Calculated properties

epsilon-Fe3N by r2SCAN => average DOS within approximately ±0.4 eV of the Fermi level 0.692 states/eV per atom, spin polarisation in the vicinity of the Fermi level -29.05 %, maximum site-projected spin moment 2.525 μB; vs experiment: ordered moment = 2.2 μB (powder, for Fe, 4.2 K, time-of-flight neutron diffraction)